DFT results

- α-Ti (P63/mmc): r2SCAN meta-GGA (remark: doubtful) Fermi-surface average of v_F 3.184 10⁵ m/s
- Ga6Se7 (P21/m): GGA-PBE mean first-shell distance ⟨R⟩ for the Ga site 2.790 angstrom
- L12 ScGa3: DFT-LDA calculated bandgap energy 0.00 eV; vs experiment: band gap = 0 eV (a metal, no gap)
- Zn4Hg2SeSTe4 (C2): Stillinger-Weber (force field) isotropic shear modulus μ (Hill approximation) 20.85 GPa, Hill-averaged Young's modulus 55.82 GPa, VRH Poisson's ratio 0.339, longitudinal sound velocity v_l (polycrystalline) 3.643 km/s, polycrystalline transverse sound velocity 1.799 km/s, Θ_D (elastic) 199.0 K